When a CuPt-ordered In0.5Al0.5P(11-20) slab (8.0 Å slab) is calculated with HSE06@PBE, the conduction band minimum below the vacuum level is 3.84 eV.
When a sheet of SnBiSbTe4 (R3m) (2 layers) is calculated with DFT (LDA), the conduction band minimum below the vacuum level is 4.54 eV.
When the (11-20) surface of HfSiC2 (P63mc) (8.3 Å film) is calculated with HSE06@PBE, the conduction band minimum below the vacuum level is 2.40 eV.
We ran DFT-PBEsol on a Na2Li2TeSe(11-20) slab (R3m) (11.8 Å slab) and found that its conduction band minimum below the vacuum level is 2.36 eV.
When a sheet of 2H-MoTe2 (P63/mmc) (3 layers) is calculated with rev-vdW-DF2, the conduction band minimum below the vacuum level is 4.14 eV. In experiments on MoTe2 (P63/mmc), the electron affinity is 4.14 eV (film, 5.6 nm, UPS valence edge combined with the Tauc gap).
When a SiGe2N4(010) slab (P2_1/m) (7.6 Å slab) is calculated with WC, the conduction band minimum below the vacuum level is 4.94 eV.
We ran DFT-PBEsol on a wurtzite silicon carbide(11-20) slab (7.7 Å thick hydrogen-passivated film) and found that its conduction band minimum below the vacuum level is 2.26 eV.
When the (11-20) surface of wurtzite MgSe (P63mc) (6.3 Å film) is calculated with optB88-vdW, the conduction band minimum below the vacuum level is 3.25 eV.